Li2Cd3GeTe3Se3 [P1, triclinic], (111) facet
functional: r2SCAN
remark: may be polar
surface energy: 0.3 J/m2

MgTiTeO6 [P42nm, tetragonal]
functional: r²SCAN+U
bulk modulus: 185 GPa

alpha-platinum dioxide [P63mc, hexagonal]
functional: HSE06+D3
computed band gap: 3.2 eV
experiment: PtO2 (P-3m1): band gap 1.8 eV (nanostructure, quoted from Jin et al.)

Na2SbAsSe4 [P-1, triclinic]
functional: DD-r²SCANH with spin-orbit coupling
computed band gap: 1.3 eV

CuCdPt2O6 [Cmmm, orthorhombic]
functional: r²SCAN+rVV10
density: 9.71 g/cm³
energy above competing phases: -30 meV/atom
cohesive energy: 4.37 eV/atom

RbErMgBr6 [P312]
functional: HSE06, on the structure from r²SCAN+rVV10, of the electrons alone, at long wavelengths
birefringence in HSE06: 0.109
refractive index in HSE06: 1.632

RuOs3Al12 [Amm2, orthorhombic]
functional: HSE06
formation energy: -0.6 eV/atom

Si2C [P42/ncm]
functional: r2SCAN
volume: 14 Å³/atom

WMn3B4 [Amm2, orthorhombic]
functional: r2SCAN
density: 8.92 g/cm³
energy above competing phases: 28 meV/atom
cohesive energy: 5.73 eV/atom
states at Fermi level: 0.27 per eV per atom

LiYMgWN4 [I-4]
functional: r2SCAN
hydrostatic piezoelectric coefficient: 0.0 pC/N
largest piezoelectric shear coefficient: 111.0 pC/N
largest coupling of a shear thickness vibration: 28.1 %

magnesium scandium sulfide (MgSc2S4) [Fd-3m, cubic]
functional: r²SCAN, at 300 K with vibrations
volume at 300 K with vibrations by r2SCAN: 21.84 Å³ per atom
experiment: volume 21.43 Å³/atom (diffraction)

Li15Mg9Pd11AgSn12 [P3m1, trigonal]
functional: PBEsol
density: 6.35 g/cm³
energy above competing phases: 0 meV/atom
states at Fermi level: 0.29 per eV per atom

BiNi6O8 [Fm-3m]
functional: r2SCAN
net magnetic moment: 0.1 μB/atom

LaInTe [P4/nmm, tetragonal]
functional: PBEsol
bulk modulus: 53 GPa

NaGdTi2O6 [Cmc21, orthorhombic]
functional: r2SCAN
largest atomic moment: 6.87 μB
magnetisation: 0.00 T
lead of parallel spins over the best other order: -1 meV per magnetic atom

niobium monoxide (NbO) [Pm-3m, cubic]
functional: Meep, on r²SCAN
contrast of the mask's dense lines: 96.2 %
mask's difference in best focus between two pitches: 6.6 nm

cobalt rhodite (CoRh2O4) [Pnma, orthorhombic]
functional: r²SCAN+U
density: 7.19 g/cm³
energy above competing phases: 99 meV/atom

silver metaborate (AgBO2) [Cc, monoclinic]
functional: HSE06
computed band gap: 2.8 eV

K2(CO2)(C2O4) [C2/c, monoclinic]
functional: HSE06
net magnetic moment: 0.0 μB/atom

Mg3B2 [R-3m, rhombohedral], spin-orbit: if heavy
functional: anisotropic Eliashberg theory in r²SCAN
superconducting temperature by anisotropic Eliashberg theory in r2SCAN, with any correction for spin-orbit coupling: 14.1 K

TiNb2O6 [P321]
functional: r2SCAN
density: 5.42 g/cm³
energy above competing phases: 49 meV/atom
cohesive energy: 6.77 eV/atom
states at Fermi level: 0.40 per eV per atom

Tl2ZnSiTe4 [I-42m, tetragonal], temperature: 900, bands: hse06, carriers: holes, doping: 19
functional: perturbation theory (r²SCAN)
electronic permittivity, as AMSET was given it: 10.5

MnFeCo2 [Fm-3m, cubic]
functional: r2SCAN
density: 8.26 g/cm³
energy above competing phases: 19 meV/atom
cohesive energy: 4.54 eV/atom
states at Fermi level: 0.39 per eV per atom

Ba8Sr2Mg2Al2OsTa2W3O30 [Immm, orthorhombic]
functional: r²SCAN+U, of the electrons alone, at long wavelengths
refractive index: 2.573
birefringence: 0.847